Computed values

crystal; space group; case; method; remark; result; measured
LaYRh₆Sn₄; P6/mmm; -; r2SCAN; doubtful: it includes the strain energy of another functional's geometry; formation energy from the elements -0.7 eV/atom; -
SnGeO₄; Cmmm; under biaxial strain of +1.5% in the (010) plane; HSE06; -; calculated lowest direct bandgap 1.943 eV; -
Zr₂SeTe₃; P3m1; P = 6 GPa; PBE+D3(BJ); -; D(E) averaged from about 0.2 eV below to about 0.2 eV above E_F 0.452 states/eV per atom; -
TaNb2P3; P-3m1; -; PBEsol; -; V/N 16 Å³/atom; -
GaInN₂; R3̄m; -; PBE; -; formation energy from the elements 0.2 eV/atom; -
Fe2MnAlO6; P4/mmm; at 8 GPa; HSE06; -; maximum site-projected spin moment 3.839 μB; -
β-Cr2N; P-31m; +1.5% biaxial strain in the (0001) plane, other dimensions held; PBEsol; -; "D(E) averaged from about 0.2 eV below to about 0.2 eV above E_F 1.015 states/eV per atom; strain energy 8.867 meV per atom; mean biaxial stress (tension positive) 9.702 GPa"; -
W₂MoS₅Se; -; atomically thin sheet, uniaxial ε = -0.5% along the shortest lattice translation; PBE; doubtful; conduction band minimum below the vacuum level 4.0 eV; -
cubic SrTiO₃; -; -; PBE+U; -; V/N 12 Å³/atom; volume 11.91 Å³/atom (diffraction)
O3-NaCoO₂; R3̄m; -; r2SCAN; -; "unit-cell parameter a 2.884 angstrom; unit cell dimension c 15.45 angstrom; D_calc 5.100 g/cm3; mean nearest-neighbour (NN) spacing 2.027 angstrom; shortest Co nearest-neighbour distance 1.935 angstrom; maximum distance from Co to its first-shell neighbors 1.935 angstrom"; a = 2.88, c = 15.58 Å (rhombohedral, ABCABC oxygen packing, powder)
Al₂InGaS₆; R3; -; WC; doubtful: it includes the strain energy of another functional's geometry; formation energy from the elements -0.8 eV/atom; -
orthorhombic Ca₂Si; Pnma; -; PBE+D3(BJ); -; calculated lowest direct bandgap 0.204 eV; band gap 0.9 eV (298 K)
GeSi₃; R3m; -; PET-MAD-S 1.6 (machine-learned potential); -; wavenumber of the lowest-lying optical phonon at the Brillouin zone centre (negative if imaginary) 99.63 1/cm; -
Zn2SeTe; P-4m2; -; GW (G0W0@PBE); -; calculated energy gap 1.6 eV; ZnSe0.5Te0.5 (alloy, F-43m): band gap 2.3 eV
SnSiO₄; P2₁; -; MACE-MPA-0 (machine-learned potential); without LO-TO splitting; highest Γ-point phonon frequency 1112 1/cm; -
CaTaO3; Pm-3m; -; optB88-vdW; -; bulk modulus K 195 GPa; -